Simulation summary

Task: estimate the SevenNet-0 (machine-learned potential) result for K2PbZrTe4 (P2/m).
Answer: mean atomic volume 36.2 Å³ per atom

Task: estimate the rVV10 result for Ba2NH (P-3m1).
Answer: mean atomic volume 23.1 Å³ per atom
As measured, Ba2NH (R-3m) has a volume of 23.97 Å³/atom (293 K, diffraction).

Q: What does r2SCAN give for In2Al3As2Sb3 (R3m)?
A: The mean atomic volume is 29.0 Å³ per atom.

Q: What does optB88-vdW give for Hf3TaC4 (Cmmm)?
A: The mean atomic volume is 12.0 Å³ per atom.

Task: estimate the r2SCAN result for Al2PSb (I-42d).
Answer: mean atomic volume 24.6 Å³ per atom

Q: What does PBEsol give for SrFeF6 (R-3) (remark: doubtful: two programs disagree under PBEsol)?
A: The mean atomic volume is 16.6 Å³ per atom.

Q: What does PET-OMAD-S (machine-learned potential) give for SrCaF4 (P4/mmm)?
A: The mean atomic volume is 14.6 Å³ per atom.

Task: estimate the PBEsol result for AcZn2VN4 (I-42m) (uniaxial strain ∥ [001]: +1%).
Answer: mean atomic volume 13.0 Å³ per atom